With PBEsol, we obtain for Pb3GeSn2 [Imm2] a V/N of 35.7 Å³/atom.
With PET-OMAD-S+D3(BJ) (machine-learned potential), we obtain for GaAl6SbAs6 [Imm2] a V/N of 23.0 Å³/atom.
Calculations on ordered Ba0.5Sr0.5CrO3 [Fm-3m] (+1% (001) biaxial strain) with PBEsol yield a V/N of 11.5 Å³/atom.
In the lab, TiN (Fm-3m) shows a volume of 9.51 Å³/atom (diffraction). Calculations on rock-salt TiN [Fm-3m] with RPBE yield a V/N of 9.8 Å³/atom.
With PBEsol, we obtain for Ga3Al3As5Sb [P3m1] (+2% (0001) biaxial strain) a V/N of 24.4 Å³/atom.
Experimentally, unstrained Li2MnO3 (C2/m) has a volume of 8.32 Å³/atom (diffraction). With LDA, we obtain for layered Li2MnO3 (+3% (001) biaxial strain) a V/N of 8.1 Å³/atom.
Calculations on Cd2Hg2Se3Te [Pm] with PBEsol yield a V/N of 30.0 Å³/atom.
Calculations on Hf3Ti3N4O6 [Cm] (+2.4% biaxial strain in the (001) plane) with r²SCAN yield a V/N of 13.1 Å³/atom.
Measurements on unstrained CuP2 (P21/c) find a volume of 16.14 Å³/atom (diffraction). With SevenNet-l3i5+D3(BJ) (machine-learned potential), we obtain for copper diphosphide [P21/c] (-0.5% (010) biaxial strain) a V/N of 15.3 Å³/atom.
Calculations on InAlNSb [R3m] (4 GPa) with PBEsol yield a V/N of 20.3 Å³/atom.
With PBE, we obtain for HfCo4Al8 [I4/mmm] a V/N of 13.8 Å³/atom.
Calculations on PdCo [R-3m] (-0.75% (0001) biaxial strain) with MACE-MPA-0 (machine-learned potential) (remark: not the ground state) yield a V/N of 13.3 Å³/atom.
When NaNbO3 (R3c) is measured, the volume is 11.93 Å³/atom (84 K, diffraction). With MACE-MPA-0 (machine-learned potential), we obtain for rhombohedral sodium niobate [R3c] a V/N of 12.6 Å³/atom.
Calculations on ordered Si0.5Ge0.5 [R-3m] (+1% (10-10) biaxial strain) with GFN1-xTB (tight binding) yield a V/N of 23.3 Å³/atom.
Calculations on CdCoO2 [P-4m2] (-1% strain applied along the [110] axis) with PBEsol yield a V/N of 13.4 Å³/atom.
Calculations on Mn2SbPb [P-6m2] (+2% (0001) biaxial strain) with PET-OMat-S (machine-learned potential) yield a V/N of 22.1 Å³/atom.
Calculations on La3Ti2FeO9 [P4/mmm] with MACE-MPA-0 (machine-learned potential) yield a V/N of 12.4 Å³/atom.
Calculations on ordered GaP0.25As0.75 [P-43m] with PBEsol yield a V/N of 22.0 Å³/atom.
With PET-OMat-S (machine-learned potential), we obtain for CdZn2SeTe2 [Cm] a V/N of 29.5 Å³/atom.
Calculations on InGaN2 [P3m1] with PET-OMat-S (machine-learned potential) yield a V/N of 13.9 Å³/atom.
In the lab, YTaO4 (P2/c) at ambient pressure shows a volume of 12.22 Å³/atom (diffraction). Calculations on yttrium tantalate [P-4m2] (2.5 GPa) with PBE yield a V/N of 11.5 Å³/atom.
With PBEsol, we obtain for sodium bismuth sulfide [P-6m2] a V/N of 29.2 Å³/atom.
Experimentally, unstrained GaN (P63mc) has a volume of 11.52 Å³/atom (diffraction). With PBE, we obtain for wurtzite GaN [P63mc] (+1.2% biaxial strain in the (11-20) plane) a V/N of 12.0 Å³/atom.
Calculations on LuCo4B [P6/mmm] with PBE yield a V/N of 12.0 Å³/atom.
With rev-vdW-DF2, we obtain for SnGe3Se4 [Pm] (-2% uniaxial strain along [100]) a V/N of 24.4 Å³/atom.
Calculations on Hg4Zn4S5Se3 [Cm] with WC yield a V/N of 23.2 Å³/atom.
With CHGNet 0.3.0 (machine-learned potential), we obtain for La3FeAl2O9 [P4/mmm] (+1.5% strain applied along the [001] axis) a V/N of 11.6 Å³/atom.
With GFN1-xTB (tight binding), we obtain for Sn2GeSi [Pmm2] (+3% biaxial strain in the (001) plane) a V/N of 28.1 Å³/atom.
Calculations on ordered Sn0.375Ge0.625 [Pm] with PBEsol yield a V/N of 27.1 Å³/atom.
When SrZrO3 (Pnma) is measured, the volume is 13.79 Å³/atom (diffraction). With PBEsol, we obtain for SrZrO3 [P4mm] a V/N of 14.2 Å³/atom.
Calculations on HfWC2 [R-3m] with LDA yield a V/N of 10.9 Å³/atom.
With PBEsol, we obtain for ordered NbWAs1.5P2.5 [Cm] (-1% strain applied along the [010] axis) a V/N of 15.8 Å³/atom.